Computed values

Formula	Space group	Case	Theory	Remark	Result	expt.
TaRh	Pmma	-	r²SCAN	-	net transport spin polarization along the majority-spin direction 0.00 %; smallest principal plasma frequency 5.01 eV; intraband plasma frequency maximised over crystal directions 6.71 eV; bulk resistivity times mean free path, ρ0λ 8.0 10⁻¹⁶ Ω m²; best-axis resistivity scaling figure of merit ρ0 × λ 6.5 10⁻¹⁶ Ω m²; highest ρλ among the transport axes 10.7 10⁻¹⁶ Ω m²	-
IrO3	No. 167	-	r²SCAN	-	heat of formation -0.61 eV atom⁻¹	-
AgNa7Si4O12	No. 1	(100) face	r²SCAN	-	E_surf 0.48 J/m²	-
Ti3Sc2Ge4	No. 62	(010) face	r²SCAN	-	vacuum work function 4.84 eV	-
Nb2Ti3Zn2N4	No. 166	(0001) face	r²SCAN	-	E_surf 0.88 J/m²	-
AlLaSi	No. 109	-	r2SCAN+rVV10	-	computed Eg 0.00 eV	-
MgZrCo4	F-43m	(211) surface	r²SCAN	-	E_surf 2.20 J/m²	-
Sn3O4	No. 14	-	HSE	-	computed direct gap Eg^dir 2.28 eV	-
thoreaulite (Ta2SnO6)	-	zirconium dopant on a tantalum site	r2SCAN, against HSE06's band edges	-	acceptor transition level of the dopant relative to the valence-band maximum 0.61 eV; distance of the deepest charge transition level from the closer band edge 0.61 eV	-
Ni2Hf3Si3	No. 63	(001) face, no spin	r²SCAN	-	vacuum work function 4.83 eV	-
Ac2BaO4	No. 166	-	r2SCAN+rVV10	-	bulk modulus K 98 GPa	-
Nb4XeF22	No. 1	-	r2SCAN+rVV10	-	ρ 3.71 g/cm³; decomposition energy ΔEd (compound minus competing phases) 15 meV/atom; crystal binding energy relative to isolated atoms 4.77 eV atom⁻¹	-
Cs3Ag2H4Br4F5	P-42m	-	r2SCAN+rVV10	-	ρ 4.19 g/cm³; decomposition energy ΔEd (compound minus competing phases) 11 meV/atom; crystal binding energy relative to isolated atoms 3.25 eV atom⁻¹	-
Cu4Sc3Te6	C2/m	-	r2SCAN+rVV10	-	ρ 6.26 g/cm³; crystal binding energy relative to isolated atoms 4.13 eV atom⁻¹; density of states at the Fermi energy 0.381 per eV per atom	-
2H-SiC	No. 186	hydrogen at an interstitial site	the study of a defect in DD-RSH-CAM (with r2SCAN's lattice and size correction)	-	donor level below the CBM (DD-RSH-CAM) 1.56 eV; defect acceptor level above the VBM (DD-RSH-CAM) 1.88 eV; deepest defect level from the nearest band edge (DD-RSH-CAM) 1.56 eV; ΔE_form(H_i, q = +1, EF = E_VBM) from DD-RSH-CAM with a H2(g) reservoir 1.31 eV	-
InO	No. 139	-	rev-vdW-DF2	-	volume per atom 18.5 Å³/atom	-
GaBe2GeSiN5	No. 20	(111) face	r²SCAN	may be polar	E_surf 2.60 J/m²	-
Hf20C16Sb8I	No. 164	-	r2SCAN+rVV10	-	heat of formation -0.91 eV atom⁻¹	-
WIn34N36	No. 143	-	r²SCAN	-	heat of formation -0.10 eV atom⁻¹	-
HgPdMn	No. 11	-	r²SCAN	-	computed Eg 0.00 eV	-
La32NTe23	No. 82	(112) face	r2SCAN+rVV10	perhaps lowered by a distortion	E_surf 0.89 J/m²	-
ZnMnO3	R-3	element: O	r2SCAN+U	-	formation energy of a surface O vacancy 3.34 eV	-
Sn9Ni8K14O32	No. 1	-	r2SCAN+U	-	computed Eg^SOC 2.80 eV	-
VIrO4	No. 4	-	r2SCAN+U	-	ρ 8.30 g/cm³; decomposition energy ΔEd (compound minus competing phases) 27 meV/atom; density of states at the Fermi energy 0.15 per eV per atom	-
ZrHf5S8	No. 6	-	r²SCAN	-	bulk modulus K 107 GPa	-
FeCrP2O8	No. 12	-	r2SCAN+U	-	overpotential for the oxygen evolution reaction (OER) 0.58 V; ΔG(OH* → O*) 1.03 eV; ΔG(*OH) 1.12 eV; absolute deviation of ΔG_O − ΔG_OH from 1.6 eV 0.57 eV	-
hexagonal LaBr3	P63/m	-	r2SCAN+rVV10	-	volume per atom 30.9 Å³/atom	volume 30.98 Å³/atom (diffraction)
Al2Fe3Si3O12	No. 9	-	r2SCAN+U	-	modulus of rigidity (G) 96 GPa; Young modulus 244 GPa	Al2Fe3Si3O12 (almandine, Ia-3d): shear modulus 95.2 GPa (298 K, average over crystal directions), Young's modulus 241.8 GPa
V2Cr2Tl3KCl10F2	No. 1	-	r²SCAN	the magnetic order is undecided	net magnetization 0.00 μ_B/atom	-
ZrHf3O8	No. 1	-	r²SCAN	-	ρ 9.33 g/cm³; decomposition energy ΔEd (compound minus competing phases) 20 meV/atom; crystal binding energy relative to isolated atoms 7.73 eV atom⁻¹	-
Rh2Ge3Te3	No. 1	(010) face	r2SCAN+rVV10	may be polar	E_surf 0.86 J/m²	-
V3NbC2	No. 74	(001) face	r²SCAN	-	E_surf 3.03 J/m²	-